1. rhombohedral ZnIn$_2$TiO$_6$ [R3, rhombohedral]: SCAN+rVV10 atomic volume 11.5 Å³ per atom
2. monoclinic Ba$_4$Hg$_2$BiAsSb$_2$ [Pm, monoclinic]: r2SCAN atomic volume 37.0 Å³ per atom
3. rhombohedral Ni$_2$PtAg$_3$Bi$_6$ [R$\bar{3}$, rhombohedral], -0.5% biaxial strain in the (0001) plane: PET-OMAD-S (machine-learned potential) atomic volume 22.5 Å³ per atom
4. In3GaAl2As6 [P-4m2]: PBEsol atomic volume 25.3 Å³ per atom
5. tetragonal CaCdLaAg [P4mm, tetragonal]: PET-OMat-S (machine-learned potential) atomic volume 28.4 Å³ per atom
6. trigonal Ag$_2$CuAl$_9$ [P$\bar{3}$m1, trigonal]: HSE12s atomic volume 16.3 Å³ per atom
7. orthorhombic Sr$_4$Pd$_4$SbAs$_3$ [Imm2, orthorhombic]: PET-OMAD-S (machine-learned potential) atomic volume 24.0 Å³ per atom
8. tetragonal ordered In$_{0.5}$Al$_{0.5}$N [I$\bar{4}$2d, tetragonal]: r2SCAN atomic volume 12.7 Å³ per atom
9. monoclinic SnHfSi$_2$O$_7$ [C2, monoclinic]: r2SCAN atomic volume 12.7 Å³ per atom
10. PdNi2Al3 [P4/mmm]: r2SCAN+rVV10 atomic volume 12.5 Å³ per atom
11. orthorhombic Cs$_3$TaSe$_2$Po$_2$ [Fmm2, orthorhombic]: mBEEF atomic volume 49.0 Å³ per atom
12. trigonal Zn$_3$ZrTi$_2$N$_6$ [P31m, trigonal]: PBEsol atomic volume 11.0 Å³ per atom
13. tetragonal VPd$_2$Cu [P4/mmm, tetragonal]: HSE06 atomic volume 13.6 Å³ per atom
14. rhombohedral Cu$_3$VS$_3$Se [R3m, rhombohedral], +1.5% uniaxial strain along [11-20]: HSE06 atomic volume 21.0 Å³ per atom
15. zinc-blende SiGe [F-43m], -0.5% uniaxial strain along [110]: Tersoff (force field) atomic volume 21.2 Å³ per atom
16. rhombohedral La$_2$RuCu$_3$ [R$\bar{3}$m, rhombohedral]: r2SCAN atomic volume 18.0 Å³ per atom
17. InGa5B2Sb8 [R3m], -1% uniaxial strain along [11-20]: MACE-MPA-0+D3(BJ) (machine-learned potential) atomic volume 26.5 Å³ per atom
18. rhombohedral HgCdSTe [R3m, rhombohedral]: r2SCAN atomic volume 30.5 Å³ per atom
19. L21 Co$_2$FeSi, -1.2% uniaxial strain along [001]: MACE-MPA-0 (machine-learned potential) atomic volume 11.0 Å³ per atom
20. rhombohedral Bi2Se3 [R-3m], +2.4% uniaxial strain along [11-20]: PET-OMAD-S+D3(BJ) (machine-learned potential) atomic volume 26.7 Å³ per atom [experimental value: unstrained Bi2Se3 (R-3m): volume 28.38 Å³/atom (diffraction)]
21. tetragonal FrCdI$_2$Cl [P4/mmm, tetragonal]: PBEsol atomic volume 36.8 Å³ per atom
22. monoclinic Ti$_4$NO [P2/m, monoclinic]: PBEsol atomic volume 12.0 Å³ per atom
23. Ti3Cu [Pm-3n]: r2SCAN+SOC atomic volume 15.4 Å³ per atom [experimental value: Ti3Cu (P4/mmm): volume 15.53 Å³/atom (diffraction)]
24. MgCdZn5Te7 [R3m]: HSE06 atomic volume 30.5 Å³ per atom